Calculated properties

When Ag substituting for Cd (site 2 of 2) in Cd2ZnSe3 (space group P3m1) (1 in 8) is calculated with HSE06 hybrid DFT, the theoretical widest gap near the Fermi level is 1.360 eV and the theoretical gap between filled and empty levels is 0.000 eV. In the lab, undoped Cd2ZnSe3 (alloy, P63mc) shows a band gap of 1.99 eV (295 K, photoluminescence).
We ran HSE06 hybrid DFT on Ni substituting for Zn (site 1 of 4) in CdZn7O8 (space group Amm2) (1 in 14) and found that its theoretical widest gap near the Fermi level is 1.889 eV, its theoretical gap between filled and empty levels is 1.889 eV, its net spin moment of the cell is 2 μB and its largest spin moment on one atom is 1.730 μB.
We ran HSEsol on neutral interstitial oxygen in MgCd3Te4 (magnesium cadmium telluride) (space group I-42m) (supercell of 40 atoms) and found that its theoretical widest gap near the Fermi level is 1.851 eV and its theoretical gap between filled and empty levels is 1.851 eV.
We ran r2SCAN meta-GGA on a neutral silver vacancy (site 2 of 2) in Ag3CuI4 (silver copper iodide) (space group I-42m) (supercell of 32 atoms) and found that its theoretical widest gap near the Fermi level is 1.771 eV and its theoretical gap between filled and empty levels is 0.000 eV.